Simulation summary

Within DFT (PBE), a (100) slab of GaCoAgO3 (Pmn2_1, orthorhombic) (6.0 Å slab) (remark: doubtful) is found to have a vacuum work function of 4.2 eV. In experiments on the (110) surface of NiAl (Pm-3m), the work function is 4.81 eV (CsCl structure (B2), (110) face, photoemission low-energy cutoff). A (110) slab of B2 nickel monoaluminide (Pm-3m, cubic) (6.1 Å slab) was studied in DFT (LDA), where its vacuum work function equals 4.8 eV. Within DFT (PBEsol), a two-dimensional crystal of ordered Hf0.75Ti0.25Se2 is found to have a vacuum work function of 5.3 eV. Within DFT (PBEsol), a (100) slab of Co2FeWP2 (Pmn2_1, orthorhombic) (3.6 Å slab) is found to have a vacuum work function of 4.8 eV. Within DFT (PBEsol), a (110) slab of RuGe (Pm-3m, cubic) (12.7 Å slab) is found to have a vacuum work function of 4.9 eV. Within DFT (LDA), a (100) slab of NiTiGe2 (Pmn2_1, orthorhombic) (3.9 Å slab) is found to have a vacuum work function of 4.7 eV. In experiments on the (110) surface of Cu (Fm-3m), the work function is 4.5 eV (single crystal, (110) face, angle-resolved photoemission). Within revPBE, a (110) slab of fcc copper (3.8 Å slab) is found to have a vacuum work function of 3.9 eV. A sheet of NiPS3 (C2/m) (1 layer) was studied in DFT (LDA) (remark: not the ground state; doubtful), where its vacuum work function equals 5.2 eV. A (100)-oriented film of Ti2Hf (~7 Å thick ({111} of the parent cubic lattice)) was studied in DFT (PBEsol), where its vacuum work function equals 4.6 eV. Within DFT (LDA), a (001) slab of InBi (indium bismuthide) (P4/nmm, tetragonal) (20.1 Å slab) is found to have a vacuum work function of 4.6 eV. A (010) slab of PtHfSi (Pnma, orthorhombic) (5.8 Å slab) was studied in DFT (LDA), where its vacuum work function equals 4.8 eV. In the lab, TiSi2 (Fddd) shows a work function of 4.53 eV (photoemission in ultrahigh vacuum). A (001) slab of C49-titanium disilicide (3.5 Å slab) was studied in PW91, where its vacuum work function equals 4.3 eV. Within r2SCAN+rVV10, a (010) slab of PdBa2O3 (Immm, orthorhombic) (6.2 Å slab) is found to have a vacuum work function of 3.4 eV. As measured, WSi2 (I4/mmm) has a work function of 4.7 eV (300 K). Within hybrid DFT (HSE06), a (0001) slab of hexagonal tungsten disilicide (11.1 Å slab) is found to have a vacuum work function of 4.4 eV. Within DFT (PBEsol), a (001) slab of ZrB12 (zirconium dodecaboride) (Fm-3m, cubic) (11.1 Å slab) is found to have a vacuum work function of 5.3 eV. Within DFT (PBE), a (0001) slab of RhPt2 (P-3m1, trigonal) (20.4 Å slab) is found to have a vacuum work function of 5.6 eV. A (001) slab of AlMn2Sb (P2_1, monoclinic) (14.8 Å slab) was studied in DFT (r2SCAN), where its vacuum work function equals 4.2 eV. A (001) slab of Mo2W (Cmcm, orthorhombic) (6.7 Å slab) was studied in DFT (PBEsol), where its vacuum work function equals 4.9 eV. Within DFT (PBE), a (100) slab of CuSrBaO3 (Pmmn, orthorhombic) (3.7 Å slab) is found to have a vacuum work function of 1.3 eV. Experiment gives the (001) surface of Ag (Fm-3m) a work function of 4.64 eV (fcc, single crystal, (001) face). Within DFT (PBEsol), the (001) surface of Ag (Fm-3m) (8.1 Å film) is found to have a vacuum work function of 4.4 eV. Experimentally, TaS2 (P63/mmc) has a work function of 5.6 eV. Within PBE+D3(BJ), a two-dimensional crystal of 2H-tantalum disulfide (P6_3/mmc, hexagonal) (N = 3 layers) is found to have a vacuum work function of 6.0 eV. A (100) film of TiNiSi2 (about 8 Å thick (on the ordered crystal's own axes)) was studied in DFT (PBE), where its vacuum work function equals 4.3 eV. A (100) slab of Hf3Ge2 (P4/mbm, tetragonal) (7.1 Å slab) was studied in DFT (PBEsol), where its vacuum work function equals 4.0 eV. A (010) slab of ordered W0.5Mo0.5Ge0.5Si1.5 (Amm2, orthorhombic) (4.6 Å slab) was studied in DFT (r2SCAN), where its vacuum work function equals 4.3 eV. When La (α, hexagonal, P63/mmc) is measured, the work function is 3.5 eV. Within PBE+D3(BJ), a (0001) slab of hcp lanthanum (9.1 Å slab) is found to have a vacuum work function of 3.1 eV. Within DFT (PBEsol), a (11-20) slab of Al4CuRu (R-3m, rhombohedral) (8.2 Å slab) is found to have a vacuum work function of 4.5 eV. In experiments on TiTe2 (1T-CdI2 type, P-3m1), the work function is 5.5 eV ((001) face, very-low-energy electron diffraction). A two-dimensional crystal of 1T-titanium ditelluride (P-3m1, trigonal) (N = 3 layers) was studied in rev-vdW-DF2, where its vacuum work function equals 5.1 eV. Within DFT (PBE), a (100)-oriented film of W3Ge2Si4 (thickness ≈ 12 Å, indexed as {112} in the underlying tetragonal cell, V substituted for the outermost Si) is found to have a vacuum work function of 3.3 eV. Within DFT (PBE), a (010) slab of Al5Cu3Rh2 (Cm, monoclinic) (4.1 Å slab) is found to have a vacuum work function of 4.4 eV. The (11-20) surface of Ga2CO (R3m) (4.9 Å film) was studied in WC (remark: doubtful), where its vacuum work function equals 4.8 eV. A (010) slab of TiHf2N3 (Immm, orthorhombic) (4.5 Å slab) was studied in DFT (PBE), where its vacuum work function equals 2.7 eV. In experiments on TaSi2 (P6222), the work function is 4.71 eV (298 K). A (001) slab of TaSi2 (tantalum disilicide) (Fddd, orthorhombic) (6.5 Å slab) was studied in DFT (PBEsol), where its vacuum work function equals 4.5 eV.